Q: What does MACE-MPA-0 (machine-learned potential) give for Nb3AsP2 in Cm?
A: The formation energy from the elements is -0.87 eV/atom.

Task: estimate the PBE result for sudburyite (PdSb) in P63/mmc.
Answer: formation energy from the elements -0.43 eV/atom

Q: What does PBE+D3 give for CdZnP2O6 in #146?
A: The formation energy from the elements is -1.53 eV/atom.

Task: estimate the PBEsol result for Sn6V4Nb2Y in #21 (remark: doubtful: it includes the strain energy of another functional's geometry).
Answer: formation energy from the elements -0.31 eV/atom

Q: What does rVV10 give for BiPbTi2O6 in #146?
A: The formation energy from the elements is -2.34 eV/atom.

Task: estimate the PBE result for Nb2TaTi2HfN6 in #25.
Answer: formation energy from the elements -1.31 eV/atom

Q: What does PBEsol give for Ti3Zr2HfN6 in #12?
A: The formation energy from the elements is -1.90 eV/atom.

Task: estimate the PBE result for ScInNP in #160 (remark: doubtful: it includes the strain energy of another functional's geometry).
Answer: formation energy from the elements -0.61 eV/atom

Q: What does PW91 give for SnSi2Ge3 in #44 (remark: doubtful: it includes the strain energy of another functional's geometry)?
A: The formation energy from the elements is 0.06 eV/atom.

Q: What does PBEsol give for Ta3As2P in Imm2?
A: The formation energy from the elements is -0.74 eV/atom.

Q: What does PBE give for Nb2LiNaBr12 in #7 (remark: doubtful: it includes the strain energy of another functional's geometry)?
A: The formation energy from the elements is -1.14 eV/atom.

Q: What does MACE-MPA-0+D3(BJ) (machine-learned potential) give for a two-dimensional (2D) nanosheet of 3R-molybdenum diselenide (1 ML)?
A: The formation energy from the elements is -0.61 eV/atom.

Q: What does PBEsol give for In3Ni2 in #164?
A: The formation energy from the elements is -0.22 eV/atom.
As measured, it has a formation enthalpy of -104 kJ/mol (at 298 K).

Q: What does PBE+D3(BJ) give for Cd4TeSe3 in P-43m?
A: The formation energy from the elements is -0.49 eV/atom.

Q: What does PBEsol give for Hg2P3Cl in #15?
A: The formation energy from the elements is -0.24 eV/atom.

Task: estimate the PBE result for GaAlIn4P4As2 in #21.
Answer: formation energy from the elements -0.31 eV/atom

Task: estimate the LDA result for Ga2TeSe in #160 (remark: doubtful: it includes the strain energy of another functional's geometry).
Answer: formation energy from the elements -0.38 eV/atom

Task: estimate the PBE result for a two-dimensional (2D) nanosheet of SnGeTeSe3.
Answer: formation energy from the elements -0.15 eV/atom

Task: estimate the PBEsol result for Mo2NbTi in #44.
Answer: formation energy from the elements -0.13 eV/atom

Task: estimate the PET-MAD-S 1.6+D3(BJ) (machine-learned potential) result for a sheet of CdTiCl6 in C2 (1 layer).
Answer: formation energy from the elements -1.64 eV/atom

Task: estimate the PBEsol result for HfRe2 in P63/mmc.
Answer: formation energy from the elements -0.39 eV/atom

Task: estimate the SevenNet-0 (machine-learned potential) result for Al4BSb2As3 in Imm2.
Answer: formation energy from the elements -0.18 eV/atom

Q: What does PET-OMAD-S (machine-learned potential) give for PbSiGe2 in Pmn21?
A: The formation energy from the elements is 0.18 eV/atom.

Q: What does PET-OMat-S+D3(BJ) (machine-learned potential) give for SbSeI in Pnma?
A: The formation energy from the elements is -0.48 eV/atom.
Measurements on it find a formation enthalpy of -22.3 kcal/mol (vapour pressure measurement).

Q: What does PET-OMAD-S (machine-learned potential) give for a sheet of Ge2SeS?
A: The formation energy from the elements is -0.21 eV/atom.

Q: What does r2SCAN+rVV10 give for MoWNbS6 in #8?
A: The formation energy from the elements is -1.08 eV/atom.

Q: What does MACE-MPA-0 (machine-learned potential) give for LuGaO3 in #8?
A: The formation energy from the elements is -2.79 eV/atom.

Q: What does PBE give for Al5P4As in R3m?
A: The formation energy from the elements is -0.60 eV/atom.

Task: estimate the MACE-MPA-0+D3(BJ) (machine-learned potential) result for BiSb3Se2Te4 in R3m.
Answer: formation energy from the elements -0.23 eV/atom

Q: What does PBE+D3 give for CuSnO2 in P4mm (remark: doubtful: it includes the strain energy of another functional's geometry)?
A: The formation energy from the elements is -0.85 eV/atom.

Q: What does MS2 give for CuCo4IrMoW in #6 (remark: doubtful: it includes the strain energy of another functional's geometry)?
A: The formation energy from the elements is 0.02 eV/atom.

Q: What does PBE+D3(BJ) give for Ag2S in Cmcm (remark: doubtful: it includes the strain energy of another functional's geometry)?
A: The formation energy from the elements is -0.03 eV/atom.
Experiment gives Ag2S (α) a formation enthalpy of -31.8 kJ/mol (298 K).